DFT results

LDA gives wurtzite GaN a θD from elastic constants of 631.1 K. Experimentally, it has a Debye temperature of 608 K.

PBE+D3(BJ) predicts that NbTe2 (P63/mmc) has a cell volume per atom of 24.9 Å³/atom. In the lab, NbTe2 (C2/m) shows a volume of 26.20 Å³/atom (diffraction).

PBEsol gives rhombohedral As4Ga8NP3 (R3m) (+1.5% biaxial strain in the (0001) plane, other dimensions held) an average nearest-neighbor distance ⟨dNN⟩ of 2.280 angstrom, a shortest As–neighbor distance in the first coordination shell of 2.400 angstrom and a maximum first-shell bond length around arsenic of 2.487 angstrom.

PBEsol gives rhombohedral C3Nb4 (R-3m) (-0.5% uniaxial strain along [11-20]) (remark: doubtful: the cells may differ in a second way, such as a distortion that only some of them made, so their differences needn't come from the stated change) a lattice constant c of 30.43 angstrom, a mass density of 7.928 g cm⁻³, an average nearest-neighbor distance ⟨dNN⟩ of 2.176 angstrom, a shortest Nb–neighbor distance in the first coordination shell of 2.144 angstrom, a maximum first-shell bond length around niobium of 2.239 angstrom and an average strain perpendicular to the loading direction of 0.171 %. Experimentally, unstrained C3Nb4 (laitakarite type, R-3m) has a = 3.14, c = 30.1 Å.

PET-OMat-S (machine-learned potential) gives hexagonal CGe3 (P-6m2) (remark: without LO-TO splitting) a highest Γ-point phonon frequency of 727 cm^-1.

r²SCAN gives monoclinic Pt3S4Se4Zr (P2/m) (remark: doubtful: it includes the strain energy of another functional's geometry) a formation energy from the elements of -0.66 eV per atom.

PBE gives monoclinic I3P3Sc8 (C2/m) (-1% uniaxial strain along [001]) a cell volume per atom of 23.7 Å³/atom.

PBEsol predicts that trigonal AsGa2N (P3m1) (+2.4% biaxial strain in the (0001) plane) has an E(ε) − E(0) of 10.52 meV/atom and an average in-plane normal stress (+ tensile, − compressive) of 4.041 GPa.